Calculated properties

formula	space group	system	method	remark	result	measured
W2Mo2Se3STe4	-	sheet, +1% biaxial strain in its plane	r²SCAN	doubtful	valence band maximum below the vacuum level 5.67 eV	-
copper antimony diselenide	R3m, no. 160	P = 0.5 GPa	PBE	-	V/N 26.5 Å³/atom	-
NbTiO4	P4/mmm, no. 123	-	MACE-MPA-0 (machine-learned potential)	without LO-TO splitting	highest Γ-point phonon frequency 556 cm-1	-
Ni2CuZn3	P4/mmm	+1% biaxial strain in the (110) plane	AM05	-	density of states within about 0.2 eV of the Fermi energy 0.354 states/eV per atom	-
LaTa3O9	C2/m	-0.8% uniaxial strain along [001]	SevenNet-0 (machine-learned potential)	-	elastic strain energy 0.458 meV per atom; axial stress under uniaxial loading (tensile positive) -1.262 GPa	-
ordered Na0.5Li0.5TaO3	Cmmm, no. 65	-	SevenNet-l3i5 (machine-learned potential)	-	K0 138 GPa	-
ordered Mo0.5W0.5Te2	-	freestanding sheet, +0.75% in-plane biaxial strain	LDA	-	elastic strain energy 1.316 meV per atom; mean normal membrane stress (tension positive) 0.848 N/m	-
HfSi2N4	Pm, no. 6	-	PBE	-	average nearest-neighbor distance at the 4-coordinate Hf site 2.012 angstrom	-
Ta3V3Sb2	Pmm2	-	PET-OMat-S (machine-learned potential)	-	isotropic shear modulus μ (Hill approximation) 69.76 GPa; Young's modulus (Voigt–Reuss–Hill average) 182.9 GPa	-
tetradymite-type Sb2SeTe2	R-3m, no. 166	-	PBE+D4	-	V/N 30.2 Å³/atom	volume = 30.32 Å³/atom (302 K, diffraction)
ordered BiSbSe0.5Te2.5	Cm, no. 8	uniaxial [010] strain of +4.5%	PET-MAD-S 1.6+D3(BJ) (machine-learned potential)	-	V/N 33.3 Å³/atom	-
MoTi2Se6	C2/m, no. 12	-	rVV10	-	V/N 21.8 Å³/atom	-